First-principles data

r2SCAN run on SnF3 (R-3) (remark: without LO-TO splitting) finished: maximum zone-center phonon frequency (no LO-TO splitting) = 558 cm-1
r2SCAN run on TaLi2SbO6 (P2/c) (remark: without LO-TO splitting) finished: maximum zone-center phonon frequency (no LO-TO splitting) = 830 cm-1
r²SCAN+rVV10 run on PbI2 (R3m) (remark: without LO-TO splitting) finished: maximum zone-center phonon frequency (no LO-TO splitting) = 119 cm-1; vs experimental value: PbI2 (P-3m1): highest zone-centre phonon = 93.97 cm⁻¹ (film, Raman spectroscopy)
r2SCAN run on Cu2HfTe3 (C2/m) (remark: without LO-TO splitting) finished: maximum zone-center phonon frequency (no LO-TO splitting) = 207 cm-1